First-principles data

NiAs-type titanium(II) sulfide was studied in PBE, where its average DOS within approximately ±0.2 eV of the Fermi level equals 0.614 states/eV per atom and its Fermi velocity averaged over the Fermi surface equals 2.682 10⁵ m/s.
Pb2Hg2SeSTe2 [Pmm2] (in the unit cell of Cd2Hg2SeSTe2) was studied in PBEsol, where its average DOS within approximately ±0.2 eV of the Fermi level equals 0.163 states/eV per atom.
Ag2Mg2CO [R3m] was studied in PBEsol, where its average DOS within approximately ±0.2 eV of the Fermi level equals 0.284 states/eV per atom.
Ta2Nb3C5 [R-3m] (in the unit cell of Ta2Nb3N5) was studied in PBEsol, where its average DOS within approximately ±0.2 eV of the Fermi level equals 0.344 states/eV per atom.
NbWSi2 [Pmmm] (at 3 GPa) was studied in r2SCAN, where its average DOS within approximately ±0.2 eV of the Fermi level equals 0.521 states/eV per atom and its Fermi velocity averaged over the Fermi surface equals 6.869 10⁵ m/s.
Within PBE, HfRuSi4 [Amm2] (at 4 GPa) (remark: doubtful) is found to have an average DOS within approximately ±0.2 eV of the Fermi level of 0.135 states/eV per atom.
PtSi [Fm-3m] was studied in MS2, where its average DOS within approximately ±0.2 eV of the Fermi level equals 0.424 states/eV per atom and its Fermi velocity averaged over the Fermi surface equals 9.455 10⁵ m/s.
bcc copper was studied in PBE, where its average DOS within approximately ±0.2 eV of the Fermi level equals 0.309 states/eV per atom and its Fermi velocity averaged over the Fermi surface equals 10.80 10⁵ m/s.
NiInSn2 [P-6m2] (in the unit cell of AuInSn2) was studied in r2SCAN+rVV10 (remark: doubtful), where its average DOS within approximately ±0.2 eV of the Fermi level equals 0.682 states/eV per atom.
Within rSCAN, hcp nickel is found to have an average DOS within approximately ±0.2 eV of the Fermi level of 1.864 states/eV per atom, a spin polarisation of the electronic states near the Fermi level of -85.26 % and a maximum local spin moment of 0.732 μ_B. Experimentally, Ni (Fm-3m) has an ordered moment of 0.62 μB (for Ni, neutron scattering).
Ta2WS6 [Cm] was studied in PBE, where its average DOS within approximately ±0.2 eV of the Fermi level equals 0.527 states/eV per atom.
Cu2InSb [P4/mmm] was studied in PBEsol (remark: doubtful), where its average DOS within approximately ±0.2 eV of the Fermi level equals 0.371 states/eV per atom.
Within PBEsol, K4Cd2CS2 [P4/mmm] (at 1.5 GPa) is found to have an average DOS within approximately ±0.2 eV of the Fermi level of 0.475 states/eV per atom.
Within SCAN, ZrTaNb2N4 [Pmm2] is found to have an average DOS within approximately ±0.2 eV of the Fermi level of 0.348 states/eV per atom.
Within LDA, cupric chloride [Fm-3m] is found to have an average DOS within approximately ±0.2 eV of the Fermi level of 1.500 states/eV per atom and a Fermi velocity averaged over the Fermi surface of 1.814 10⁵ m/s.
Within LDA, Mn5Co3N2 [Pmm2] (+3.6% shear strain between [010] and [100]) (remark: doubtful) is found to have an average DOS within approximately ±0.2 eV of the Fermi level of 0.813 states/eV per atom, a spin polarisation of the electronic states near the Fermi level of 29.92 %, a maximum local spin moment of 2.611 μ_B, a strain energy Es of 5.053 meV/atom and a shear component of the stress tensor of 4.632 GPa.
Within AM05, La6MgInC2 [P4/mmm] is found to have an average DOS within approximately ±0.2 eV of the Fermi level of 1.101 states/eV per atom.
Within PBE+SOC, In2O [Pn-3m] is found to have an average DOS within approximately ±0.2 eV of the Fermi level of 0.586 states/eV per atom.
W2MoCrN4 [Cm] (+0.75% equibiaxial strain in (100)) was studied in PBEsol (remark: doubtful), where its average DOS within approximately ±0.2 eV of the Fermi level equals 0.510 states/eV per atom.
Within PBE, FeB-type titanium monosilicide [Pnma] ([010] axis strained uniaxially by +2%) is found to have an average DOS within approximately ±0.2 eV of the Fermi level of 0.277 states/eV per atom.
Within r2SCAN, W3Mo2N5 [Cm] (+1% equibiaxial strain in (100)) is found to have an average DOS within approximately ±0.2 eV of the Fermi level of 0.499 states/eV per atom, a strain energy Es of 3.438 meV/atom and a mean biaxial stress (tension positive) of 5.371 GPa.
TiRu2Al [Fm-3m] (on the lattice of TiNi2Al) was studied in PBE+SOC, where its average DOS within approximately ±0.2 eV of the Fermi level equals 0.788 states/eV per atom and its Fermi velocity averaged over the Fermi surface equals 3.643 10⁵ m/s.
RuNi3Ge2Si2 [Pm] was studied in PBE, where its average DOS within approximately ±0.2 eV of the Fermi level equals 0.255 states/eV per atom.
Sr2NbTiO6 [P4/mmm] (at 16 GPa) was studied in PBEsol, where its average DOS within approximately ±0.2 eV of the Fermi level equals 0.172 states/eV per atom.